{"compound": "Ag1 Au1", "space_group": "R-3m", "method": "PBE+rVV10L", "density of states within about 0.2 eV of the Fermi level [states/eV per atom]": 0.292, "mean Fermi velocity [10⁵ m/s]": 13.12}
{"compound": "manganese phosphorus triselenide", "space_group": "R-3", "method": "LDA", "remark": "not the ground state", "density of states within about 0.2 eV of the Fermi level [states/eV per atom]": 0.444, "spin polarisation near the Fermi level [%]": 60.14, "largest spin moment on one atom [μB]": 3.834, "experiment": "ordered moment = 3.6 μB (for Mn, 1.5 K, neutron powder diffraction)"}
{"compound": "Mo1 N2 Nb1 (11-20)", "space_group": "P63/mmc", "system": "5.8 Å slab", "method": "PBE", "density of states within about 0.2 eV of the Fermi level [states/eV per atom]": 0.460}
{"compound": "Fe1 Mn1 Te2 (10-10)", "space_group": "P-3m1", "system": "14.1 Å slab", "method": "AM05", "density of states within about 0.2 eV of the Fermi level [states/eV per atom]": 0.799, "spin polarisation near the Fermi level [%]": -16.53, "largest spin moment on one atom [μB]": 3.646}
{"compound": "As2 Ru2 Sr1 (100)", "space_group": "I4/mmm", "system": "4.2 Å slab", "method": "PBE", "remark": "doubtful", "density of states within about 0.2 eV of the Fermi level [states/eV per atom]": 0.691}
{"compound": "ZrTiSi2", "space_group": "Pmn21", "method": "PBE", "density of states within about 0.2 eV of the Fermi level [states/eV per atom]": 0.306}
{"compound": "In2 Sn1", "system": "film, in (001) orientation,, approximately 7 Å in thickness, {110}-oriented in the parent tetragonal frame, cadmium in place of the outermost indium", "method": "PW91", "density of states within about 0.2 eV of the Fermi level [states/eV per atom]": 0.536}
{"compound": "C1 Mo2 N1 Ta2 (100)", "space_group": "I-4m2", "system": "4.3 Å slab", "method": "r2SCAN", "density of states within about 0.2 eV of the Fermi level [states/eV per atom]": 0.658}
{"compound": "niobium dioxide (001)", "space_group": "C2/m", "system": "18.9 Å slab", "method": "r2SCAN", "density of states within about 0.2 eV of the Fermi level [states/eV per atom]": 0.361}
{"compound": "Pt1 Sn4 (001)", "space_group": "Ccce", "system": "9.8 Å slab", "method": "PBE", "density of states within about 0.2 eV of the Fermi level [states/eV per atom]": 0.575}
{"compound": "SnPb2CGe2", "space_group": "I-4m2", "system": "(100) surface, 6.2 Å film", "method": "PBEsol", "density of states within about 0.2 eV of the Fermi level [states/eV per atom]": 0.429}
{"compound": "ordered Hf0.5Ti0.5N (11-20)", "space_group": "P-6m2", "system": "7.6 Å slab", "method": "PBEsol", "density of states within about 0.2 eV of the Fermi level [states/eV per atom]": 0.612}